1. Ga2Te5 (I4/m), Pb-on-Ga substitution (Pb_Ga), 1 out of 16: DFT-PBEsol (remark: doubtful: the moment doesn't fit the electron count, so bands are partly filled on this k-mesh) net spin moment of the cell 0.566 μB, largest spin moment on one atom 0.050 μB
2. MgIn2Ga (F222): MACE-MPA-0 (machine-learned potential) volume 23 Å³/atom
3. W2CrSe4Te2 (P3m1), N-on-Se substitution (N_Se) (site 1 of 4), 1 out of 16: rVV10 (remark: doubtful) computed gap between filled and empty levels 0.000 eV
4. ScCoCuIn (F-43m), neutral Co antisite on the In site (Co_In), 32-atom supercell: DFT-r2SCAN density of states within about 0.4 eV of the Fermi level 0.435 states/eV per atom, spin polarisation near the Fermi level 1.29 %, net spin moment of the cell 14.31 μB, largest spin moment on one atom 2.026 μB
5. NaLiBe2As2 (P-3m1), (11-20) surface, 3.8 Å film: DFT-PBEsol electron affinity 2.5 eV
6. YInSe2 (R-3m): DFT-PBEsol elastic constant C44 29.45 GPa, Poisson's ratio (Hill average) 0.251, longitudinal speed of sound in a polycrystal 3.718 km/s, transverse speed of sound in a polycrystal 2.143 km/s, elastic Debye temperature 235.7 K
7. ZrMn6Ge6 (P6/mmm): DFT-r2SCAN computed band gap 0.0 eV
8. MgBi2O6 (P42/mnm), Sc-on-Bi substitution (Sc_Bi), 1 out of 8: DFT-HSE06 (remark: doubtful: the run may have ended in a false, metastable or unconverged electronic or spin state) computed widest gap near the Fermi level 0.289 eV, computed gap between filled and empty levels 0.000 eV; vs expt.: MgBi2O6 (P42/mnm): optical gap 1.8 eV (at an unstated temperature, on a degenerate n-type polycrystal)
9. YbNi2 (Fd-3m): DFT-PBEsol lattice constant a 7.001 Å; vs expt.: a = 7.096 Å (cubic Laves phase C15, 300 K, powder XRD)
10. Zr3Pd2Zn (P4mm), neutral Pd vacancy (14-fold site), 24-atom cell: r2SCAN-L density of states within about 0.4 eV of the Fermi level 0.823 states/eV per atom
11. Cs2BeO2(010) (C2/m), 5.9 Å thick film: HSEsol ionization energy 3.6 eV
12. Ca2SnTe3 (P-3m1), (11-20) surface, 6.7 Å film: HISS computed band gap 0.6 eV